white tin (Sn): calculated and measured properties

### C12
| source | value | notes |
|---|---|---|
| DFT (LDA) | 56.22 GPa | calculated |
| DFT-r2SCAN | 51.16 GPa | calculated |
| PET-OMAD-S (machine-learned potential) | 63.56 GPa | calculated |
| MACE-MPA-0 (machine-learned potential) | 42.58 GPa | calculated |
| DFT-PBEsol | 73.61 GPa | calculated |
| expt. | 59.4 GPa | β-Sn (white), 300 K |
| expt. | 61.56 GPa | white tin, single crystal, 288 K |
| expt. | 58.5 GPa | β, 301 K |

### Longitudinal speed of sound
| source | value | notes |
|---|---|---|
| DFT-r2SCAN | 3.51 km/s | calculated |
| expt. | 3390 m/s, or 3.39 km/s | polycrystal |
| expt. | 3.32 km/s | 293 K, isotropic solid |
| expt. | 3380 m/s, or 3.38 km/s | 293 K |
| expt. | 3.43 km/s | - |

### Lattice constant a
| source | value | notes |
|---|---|---|
| DFT-r2SCAN | 5.865 Å | calculated |
| DFT-PBEsol | 5.825 Å | calculated |
| DFT (LDA) | 5.781 Å | calculated |
| DFT-PBE | 5.931 Å | calculated |
| expt. | 5.83 Å | beta-Sn, tetragonal, powder, XRD |

### Density
| source | value | notes |
|---|---|---|
| DFT-r2SCAN | 7.15 g/cm³ | calculated |
| DFT-HSE06 | 7.23 g/cm³ | calculated |
| r2SCAN+rVV10 | 7.27 g/cm³ | calculated |
| DFT-PBEsol | 7.338 g/cm³ | calculated |
| DFT-PBE | 6.947 g/cm³ | calculated |
| DFT (LDA) | 7.526 g/cm³ | calculated |
| expt. | 7290 kg/m³, or 7.29 g/cm³ | β (white), 293 K |
| expt. | 7.31 g/cm³ | white, tetragonal, 298 K |

### Resistivity at 300 K
| source | value | notes |
|---|---|---|
| DFT-r2SCAN | 11 μΩ cm | calculated |
| PBEsol + spin-orbit coupling | 10 μΩ cm | calculated |
| DFT-PBEsol | 9.829 μΩ cm | calculated |
| the Boltzmann equation for a metal (on r2SCAN's electron-phonon coupling, with PBEsol's spin-orbit correction) | 11.26 μΩ cm | calculated |
| expt. | 12 μΩ cm | metallic |
| expt. | 11 μΩ cm | β (white tin), 273 K |

### Volume
| source | value | notes |
|---|---|---|
| PBEsol+D3(BJ) | 25.57 Å³/atom | calculated |
| SG4 | 26.57 Å³/atom | calculated |
| SevenNet-0 (machine-learned potential) | 28.81 Å³/atom | calculated |
| PW91 | 28.43 Å³/atom | calculated |
| PBE+D3(BJ) | 27.15 Å³/atom | calculated |
| DFT (LDA) | 26.05 Å³/atom | calculated |
| PET-MAD-S 1.6 (machine-learned potential) | 27.58 Å³/atom | calculated |
| vdW-DF3-opt2 | 27.8 Å³/atom | calculated |
| DFT-HSE06 | 27.34 Å³/atom | calculated |
| DFT-r2SCAN | 27.58 Å³/atom | calculated |
| DFT-PBEsol | 26.86 Å³/atom | calculated |
| vdW-DF-cx | 27.95 Å³/atom | calculated |
| DFT-PBE | 28.38 Å³/atom | calculated |
| MS1 | 27.02 Å³/atom | calculated |
| expt. | 27.06 Å³/atom | 298 K, diffraction |
| expt. | 27.05 Å³/atom | diffraction |

### Shear modulus
| source | value | notes |
|---|---|---|
| PET-OMAD-S (machine-learned potential) | 11.78 GPa | calculated |
| DFT (LDA) | 24.42 GPa | calculated |
| DFT-PBEsol | 14.42 GPa | calculated |
| r2SCAN+rVV10 | 26 GPa | calculated |
| MACE-MPA-0 (machine-learned potential) | 12.09 GPa | calculated |
| DFT-r2SCAN | 25 GPa | calculated |
| expt. | 17.2 GPa | - |
| expt. | 21 GPa | polycrystal, rolled |
| expt. | 20 GPa | - |
| expt. | 18 GPa | tetragonal, 298 K |

### C33
| source | value | notes |
|---|---|---|
| DFT-PBEsol | 96.4 GPa | calculated |
| DFT (LDA) | 93.82 GPa | calculated |
| PET-OMAD-S (machine-learned potential) | 103.7 GPa | calculated |
| DFT-r2SCAN | 90.76 GPa | calculated |
| MACE-MPA-0 (machine-learned potential) | 80.26 GPa | calculated |
| expt. | 88.4 GPa | β-Sn (white), 300 K |
| expt. | 88 GPa | β (white tin), tetragonal, single crystal, 301 K, adiabatic |

### Bulk modulus
| source | value | notes |
|---|---|---|
| DFT-PBEsol | 57.38 GPa | calculated |
| PET-OMAD-S (machine-learned potential) | 54.06 GPa | calculated |
| DFT-r2SCAN | 54 GPa | calculated |
| DFT (LDA) | 58.17 GPa | calculated |
| MACE-MPA-0 (machine-learned potential) | 45.63 GPa | calculated |
| r2SCAN+rVV10 | 57 GPa | calculated |
| expt. | 58 GPa | β |
| expt. | 52.9 GPa | - |
| expt. | 58.2 GPa | β, 293 K |
| expt. | 54.2 GPa | isothermal |

### Poisson's ratio
| source | value | notes |
|---|---|---|
| DFT (LDA) | 0.316 | calculated |
| DFT-PBEsol | 0.366 | calculated |
| PET-OMAD-S (machine-learned potential) | 0.398 | calculated |
| DFT-r2SCAN | 0.309 | calculated |
| MACE-MPA-0 (machine-learned potential) | 0.378 | calculated |
| expt. | 0.36 | - |
| expt. | 0.33 | beta (white tin) |
| expt. | 0.34 | 298 K |
| expt. | 0.332 | β (white) |